Computed values

DFT (r2SCAN) run on Pb2CaSbBr2Cl [P4/mmm] (remark: without LO-TO splitting) finished: ω_max(Γ) = 192 1/cm
PET-OMat-S (machine-learned potential) run on orthorhombic Mg2GaSi [Amm2] finished: bulk modulus = 56 GPa
DFT (r2SCAN) run on cubic Mn6InGaC2 [Fm-3m] finished: formation energy per atom = -0.16 eV/atom
DFT (r2SCAN) run on trigonal BaSr2Mg6N6 [P-31m] finished: CBM effective mass = 0.53 m_0
r²SCANh run on orthorhombic rubidium hydrogen sulfide [Cmcm] finished: theoretical energy band gap = 4.17 eV
DFT (r2SCAN) run on monoclinic CaFeOS [P2_1] (remark: doubtful) finished: harmonic average of the effective mass of holes over crystal directions = 5.430 m_0
DFT (r2SCAN) run on tetragonal HfTaNbC3 [I4mm] finished: ρ_ph(300 K) in the ab plane = 32.61 uOhm cm, c-axis resistivity due to electron-phonon scattering at 300 K = 20.76 uOhm cm, dimensionless electron–phonon coupling λ_el-ph = 0.926, electron mean free path at 300 K = 3.701 nm
r²SCAN+D3(BJ) run on orthorhombic indium monotelluride [Fmm2] finished: theoretical energy band gap = 0.70 eV [lab value: InTe (tetragonal TlSe-type, I4/mcm): band gap 0.4 eV (77 K, scanning tunnelling spectroscopy)]
MS-B86bl run on monoclinic CoCu2Al3 [C2/m] (remark: doubtful: it includes the strain energy of another functional's geometry) finished: mixing enthalpy with respect to Pm-3m CoAl and Pm-3m CuAl = -13.63 meV atom⁻¹
DFT (r2SCAN) run on orthorhombic Ba3SrSbBr5 [Imm2] finished: harmonic average of the effective mass of holes over crystal directions = 0.753 m_0, highest Γ-point phonon frequency of the simulation cell = 139.5 1/cm, mixing enthalpy with respect to C2/m Sr4SbBr5 and C2/m Ba4SbBr5 = -11.01 meV atom⁻¹
hybrid DFT (HSE06) run on trigonal Ga3Sb2 [P-3m1] (remark: doubtful: it includes the strain energy of another functional's geometry) finished: formation energy per atom = 0.03 eV/atom
HISS run on FrRbAg2Te2 [P-3m1], at 4.5 GPa finished: theoretical energy band gap = 1.94 eV